TiSnS2Se2 (space group P3m1), -3% biaxial strain in the (0001) plane, other dimensions held
functional: MACE-MPA-0+D3(BJ) (machine-learned potential)
strain energy Es: 20.56 meV/atom
direction-averaged in-plane stress σip (positive for tension): -5.248 GPa

Mg3Zn2S5 (space group I4/mmm, no. 139)
functional: DFT (r2SCAN)
mean atomic volume: 17.1 Å3/atom

CdHgBr2I2 (space group P-4m2, no. 115), -1.5% biaxial strain in the (001) plane
functional: HSE06@PBE
calculated minimum vertical band gap: 2.125 eV

EuNi2Ga3 (space group Cmcm, no. 63)
functional: PBE+U
mean atomic volume: 17.1 Å3/atom

PbTiBr6, two-dimensional structure, +0.8% uniaxial strain along a shortest lattice vector
functional: DFT-PBEsol
electron affinity: 5.24 eV

TaMoSe4 (space group P-6m2, no. 187), -1.2% biaxial strain in the (0001) plane
functional: rev-vdW-DF2
mean atomic volume: 20.9 Å3/atom

Fe3Co4Ni5 (space group Pmm2, no. 25), +5.4% shear strain between [001] and [010]
functional: DFT-PBE
DOS near EF (about ±0.4 eV): 0.863 states/eV per atom
spin polarization near the Fermi level: -44.45 %
largest local spin magnetic moment μ_spin: 2.738 μB

BeZnSeTe (space group P3m1, no. 156)
functional: DFT-PBEsol
calculated minimum vertical band gap: 1.224 eV

CsTlCl3 (space group Fm-3m, no. 225), -2% uniaxial strain along [111]
functional: DFT (r2SCAN)
calculated energy band gap: 1.22 eV
lab value: unstrained CsTlCl3 (perovskite): optical gap 2.5 eV (approximate value)

4H-SiC (space group P63mc, no. 186), at 9 GPa
functional: DFT (r2SCAN)
mean atomic volume: 10.0 Å3/atom
lab value: SiC (R3m) at ambient pressure: volume 10.33 Å³/atom (diffraction)

Cd5SSe2Te2 (space group Imm2, no. 44)
functional: PET-OMAD-S+D3(BJ) (machine-learned potential)
lowest optical phonon frequency at Γ (imaginary shown as negative): 24.83 cm^-1

Ga2AlAs3 (space group P3m1), -0.75% biaxial strain in the (0001) plane
functional: RPBE+D3(BJ)
calculated minimum vertical band gap: 0.879 eV